{"compound": "VMo2C3", "space_group": "P-6m2", "method": "GGA-PBE", "ΔEf [eV atom⁻¹]": -0.17}
{"compound": "Zr3TiN4", "space_group": "Pm-3m", "method": "WC", "remark": "doubtful: it includes the strain energy of another functional's geometry", "ΔEf [eV atom⁻¹]": -1.88}
{"compound": "SiBC", "space_group": "P-6m2", "method": "rev-vdW-DF2", "remark": "doubtful: it includes the strain energy of another functional's geometry", "ΔEf [eV atom⁻¹]": 0.44}
{"compound": "GeIrNiSi", "space_group": "Pm", "method": "LDA", "remark": "doubtful: it includes the strain energy of another functional's geometry", "ΔEf [eV atom⁻¹]": -0.51}
{"compound": "InGa4AlN6", "space_group": "Cm", "method": "LDA", "remark": "doubtful: it includes the strain energy of another functional's geometry", "ΔEf [eV atom⁻¹]": -0.76}
{"compound": "C2NbSi", "space_group": "P3m1", "method": "SCAN", "ΔEf [eV atom⁻¹]": 0.07}
{"compound": "CHfNTi", "space_group": "P3m1", "method": "r²SCAN", "remark": "doubtful: it includes the strain energy of another functional's geometry", "ΔEf [eV atom⁻¹]": -1.34}
{"compound": "Al8CuIr2Ni", "space_group": "C222", "method": "GGA-PBEsol", "ΔEf [eV atom⁻¹]": -0.50}
{"compound": "Al4BInN6", "space_group": "P3m1", "method": "LDA", "ΔEf [eV atom⁻¹]": -1.18}
{"compound": "ordered KCl0.8I0.2", "space_group": "P4/mmm", "method": "LDA", "remark": "doubtful: it includes the strain energy of another functional's geometry", "ΔEf [eV atom⁻¹]": -1.89}
{"compound": "CGePb2", "space_group": "P3m1", "method": "PET-OMAD-S (machine-learned potential)", "ΔEf [eV atom⁻¹]": 1.03}
{"compound": "B4N3P", "space_group": "Cm", "method": "GGA-PBE", "ΔEf [eV atom⁻¹]": -0.58}
{"compound": "ClK2N", "space_group": "P-6m2", "method": "SCAN", "remark": "doubtful: it includes the strain energy of another functional's geometry", "ΔEf [eV atom⁻¹]": -1.03}
{"compound": "Ga2In2SeTe3", "space_group": "Fmm2", "method": "GGA-PBE", "ΔEf [eV atom⁻¹]": -0.34}
{"compound": "Se5TaTe3W3", "space_group": "Pm", "method": "LDA", "ΔEf [eV atom⁻¹]": -0.37}
{"compound": "ScBi2RuO6", "space_group": "R3", "method": "GGA-PBEsol", "remark": "doubtful: it includes the strain energy of another functional's geometry", "ΔEf [eV atom⁻¹]": -1.66}
{"compound": "BiNbO6Pb2", "space_group": "P4/mmm", "method": "GGA-PBE", "ΔEf [eV atom⁻¹]": -1.44}
{"compound": "HfO6Pb2Ti", "space_group": "Amm2", "method": "LAK", "ΔEf [eV atom⁻¹]": -2.81}
{"compound": "ordered IrGe0.125Si0.875", "space_group": "Cm", "method": "GGA-PBEsol", "ΔEf [eV atom⁻¹]": -0.68}
{"compound": "HfZrGe2O8", "space_group": "C222", "method": "r²SCAN", "ΔEf [eV atom⁻¹]": -2.73}
{"compound": "Mo3Ni", "space_group": "Pm-3m", "method": "GGA-PBEsol", "ΔEf [eV atom⁻¹]": 0.10}
{"compound": "AgGaSeTe", "space_group": "Fmmm", "method": "GGA-PBE", "ΔEf [eV atom⁻¹]": -0.19}
{"compound": "ordered AlTe0.5Se0.5", "space_group": "P63mc", "method": "vdW-DF-C09", "ΔEf [eV atom⁻¹]": -0.51}
{"compound": "S2Si", "space_group": "P42/mnm", "method": "GGA-PBEsol", "ΔEf [eV atom⁻¹]": -0.41, "experiment": "S2Si (Ibam): formation enthalpy = -0.88 eV/atom (298 K, thermochemical tables)"}
{"compound": "Hf2KLaSe6", "space_group": "P4/mmm", "method": "GGA-PBEsol", "ΔEf [eV atom⁻¹]": -1.34}
{"compound": "SeTe2Zn3", "space_group": "C2/m", "method": "r²SCAN", "ΔEf [eV atom⁻¹]": -0.31}
{"compound": "rock-salt ZrS", "space_group": "Fm-3m", "method": "r²SCAN", "ΔEf [eV atom⁻¹]": -1.59}
{"compound": "ReSeTe", "space_group": "R3m", "method": "r²SCAN+rVV10", "remark": "doubtful: it includes the strain energy of another functional's geometry", "ΔEf [eV atom⁻¹]": 0.09}
{"compound": "Ga2InB3N6", "space_group": "P3m1", "method": "GGA-PBE", "ΔEf [eV atom⁻¹]": -0.17}
{"compound": "ordered Si0.5Ge0.5O2", "space_group": "F-43m", "method": "SevenNet-l3i5+D3(BJ) (machine-learned potential)", "ΔEf [eV atom⁻¹]": -2.13}
{"compound": "Co4NbTi", "space_group": "F-43m", "method": "rSCAN", "remark": "doubtful: it includes the strain energy of another functional's geometry", "ΔEf [eV atom⁻¹]": -0.06}
{"compound": "F4KMnNa", "space_group": "I4mm", "method": "PW91", "remark": "doubtful: it includes the strain energy of another functional's geometry", "ΔEf [eV atom⁻¹]": -2.84}